DFT results

## 4H-carborundum, aluminum substitutional on silicon (AlSi) (site 1 of 2), 1/16 substitution
GGA-PBE results
substitution energy: 1.6 eV

## Ru2 Si3 W1 Zr3 (Amm2, #38)
GGA-PBE results
density of states within about 0.2 eV of the Fermi level: 0.392 states/eV per atom

## Ti2SnGeO8 (Immm)
MACE-MPA-0 (machine-learned potential) results
shear modulus (Hill average): 98.97 GPa
Young's modulus (Hill average): 252.5 GPa
highest zone-centre vibration of the computed cell: 762.3 cm⁻¹
Poisson's ratio (Hill average): 0.276
longitudinal speed of sound in a polycrystal: 7.798 km/s
transverse speed of sound in a polycrystal: 4.341 km/s

## As1 Fe1 Os1 Sb3 (Pm, #6), phosphorus substitutional on antimony (PSb) (next to 2 Fe, 1 Os and 3 Sb), 16.7% P substitution
GGA-PBEsol results
lattice constant a: 5.632 Å
lattice constant b: 3.071 Å
lattice constant c: 6.340 Å
mean distance from the doped site to its 6 nearest neighbours: 2.635 Å
change in volume per atom: -4.768 %

## Al2 As1 O8 P1 (I4̄, #82)
MACE-MPA-0 (machine-learned potential) results
elastic Debye temperature: 383.8 K

## (112̄0) Al1 As3 Ga1 In1 surface (P3m1, #156), film thickness 6.2 Å
GGA-PBEsol results
ionization energy: 5.1 eV

## Hg3AsSe3SI (P63mc), sheet, 3 layers
LDA results
remark: doubtful
ionization energy: 5.0 eV

## B1 Ga1 P2 (P4̄m2, #115), iron substitutional on gallium (FeGa), 1/8 substitution
GGA-PBE results
net spin moment of the cell: 1 μB
largest spin moment on one atom: 1.014 μB

## (100) sodium iron arsenide surface (P4/nmm, #129), film thickness 9.8 Å
r2SCAN+rVV10 results
remark: doubtful
work function: 3.4 eV
measured: NaFeAs (P4/nmm): work function = 2.45 eV (on the (001) face, by laser photoemission, on a cleaved crystal)

## BaCaF4 (R-3m), (11-20) surface, 8.3 Å film
optB88-vdW results
electron affinity: 1.1 eV

## ZrTiO4 (P2/c), (010) surface, 11.0 Å film
rigid-ion Morse (force field) results
surface energy: 2.8 J/m²

## Fe3 Ni2 (Immm, #71)
vdW-DF-cx results
remark: doubtful: it includes the strain energy of another functional's geometry
formation energy: 0.0 eV per atom

## Al1 Mo1 Ti2 (Fm3̄m, #225), neutral aluminum-on-molybdenum antisite (AlMo), pure-element reservoirs, 32-atom supercell
GGA-PBEsol results
formation energy: -0.8 eV

## (010) Al1 Ga1 Li2 O4 surface (C2/m, #12), film thickness 4.3 Å
GGA-PBEsol results
ionization energy: 5.4 eV

## (010) GST225 surface (Cm, #8), film thickness 9.0 Å
revPBE results
remark: doubtful: it includes the strain energy of another functional's geometry
surface energy: 0.2 J/m²

## cadmium dichloride (R3̄m, #166), ultrathin sheet, 3 ML
HSE06@PBE results
theoretical smallest direct gap: 4.979 eV
measured: bulk CdCl2 (R-3m): band gap = 6.4 eV (single crystal, near-normal-incidence reflectance)

## B2NP (R3m)
GGA-PBEsol results
volume: 9 Å³ per atom

## (010) As1 Ga1 In1 P1 surface (Pmc2₁, #26), film thickness 14.3 Å
AM05 results
electron affinity: 3.9 eV

## Hf1 O12 Pb4 Sn1 Zr2 (I4mm, #107)
HSE results
theoretical band gap: 3.3 eV

## Mg3ZnO4 (Pm-3m), neutral Mg vacancy, 32-atom cell
GGA-PBE results
remark: doubtful: the moment doesn't fit the electron count, so bands are partly filled on this k-mesh
net spin moment of the cell: 0.962 μB
largest spin moment on one atom: 0.060 μB

## Mg1 O4 Sn3 (Pmm2, #25), neutral tin vacancy (VSn) (site 1 of 2), pure-element reservoirs, 32-atom supercell
PBEsol+D3(BJ) results
remark: doubtful: it includes the strain energy of another functional's geometry
formation energy: 3.7 eV

## (112̄0) titanium monoaluminide surface (P6̄m2, #187), film thickness 7.2 Å
GGA-PBE results
density of states within about 0.2 eV of the Fermi level: 0.924 states/eV per atom

## strontium gallium tantalate (P4/mcc, #124)
SevenNet-l3i5 (machine-learned potential) results
volume: 13 Å³ per atom
measured: Sr2GaTaO6 (I4/m): volume = 12.27 Å³/atom (298 K, diffraction)

## diantimony tritelluride (R3̄m, #166), ultrathin sheet, 2 ML
LDA results
theoretical smallest direct gap: 0.439 eV